Simulation summary

AlSc₂Ga₂N₅ (space group R3m) by optB86b-vdW (remark: doubtful: it includes the strain energy of another functional's geometry) => ΔE_f -1.19 eV atom⁻¹
MnO2 (space group Pnnm) by PET-OMat-S (machine-learned potential) => volume 9.8 Å3/atom [experiment: MnO2 (P42/mnm): volume 9.25 Å³/atom (diffraction)]
BaZrP2 (space group R-3m) by PET-OMAD-S (machine-learned potential) => ΔE_f -1.17 eV atom⁻¹
MgH4O2I2 (space group C2/m) by LDA => mean clamped-ion dielectric constant 3.029, n_∞ (orientational average) 1.740